Calculated properties

## hafnium tantalum arsenide (Hf3TaAs) in #221
hybrid DFT (HSE06) results
volume: 23 Å³ per atom

## Hf-Rh-Au compound HfRhAu2 in #123
optB88-vdW results
volume: 17 Å³ per atom

## CsAcSe2 in P63/mmc, +1.6% biaxial strain in the (11-20) plane
DFT (r2SCAN) results
volume: 40 Å³ per atom

## zinc hafnium nitride (ZnHfN2) in #122
AM05 results
volume: 13 Å³ per atom

## ordered BeBr1.5Cl0.5 in #1
HSE06+D3 results
volume: 27 Å³ per atom

## CH2N4 in #1
DFT (LDA) results
volume: 10 Å³ per atom

## iridium chromium gallium oxide (Ir2CrGaO8) in #71
DFT (PBEsol) results
volume: 10 Å³ per atom

## GeSnSe2 in P4/mmm
SCAN results
volume: 25 Å³ per atom

## lithium hafnium iridium silicide (LiHfIrSi) in #216
DFT (LDA) results
volume: 14 Å³ per atom

## Mg2K2Si2O7 in #162, under 4.5 GPa pressure
hybrid DFT (HSE06) results
volume: 11 Å³ per atom

## barium zinc germanide (BaZn2Ge2) in #139
PET-OMat-S (machine-learned potential) results
volume: 22 Å³ per atom

## AlB2N3 in #115, biaxially strained by +0.5% in the (001) plane
OFR2 results
volume: 7 Å³ per atom

## Nb-Ti-Mo compound Nb2TiMo in #35
DFT (PBEsol) results
volume: 17 Å³ per atom

## cesium rubidium osmium oxide (CsRbOsO4) in #82
DFT (r2SCAN) results
volume: 27 Å³ per atom

## LiBC4N4 in #215
DFT (r2SCAN) results
volume: 17 Å³ per atom

## gold gallium selenide (AuGaSe2) in #84
DFT (r2SCAN) results
volume: 31 Å³ per atom

## elpasolite BiAgCs2Cl6
WC results
volume: 31 Å³ per atom
measured: volume 31.43 Å³/atom (293 K, diffraction)

## Cu2TeCl6 in R-3
PET-MAD-S 1.6+D3(BJ) (machine-learned potential) results
volume: 24 Å³ per atom

## tantalum chromium nitride (TaCr2N) in #65
r2SCAN+rVV10 results
volume: 11 Å³ per atom

## cesium thallium bromide (CsTlBr2) in #166
DFT (LDA) results
volume: 38 Å³ per atom

## Ga5PBi3Sb in #160
DFT (PBEsol) results
volume: 29 Å³ per atom

## CsCl-type LiPd in #221
r2SCAN+rVV10 results
volume: 13 Å³ per atom
measured: volume 13.31 Å³/atom (diffraction)

## ordered Ge0.625Si0.375 in #8, biaxially strained by +2% in the (010) plane
PET-OMat-S (machine-learned potential) results
volume: 23 Å³ per atom

## rhombohedral NbKO3 in #160, under uniaxial strain of -0.75% in the [1-100] direction
DFT (r2SCAN) results
volume: 13 Å³ per atom
measured: unstrained NbKO3 (P4mm): volume 12.98 Å³/atom (diffraction)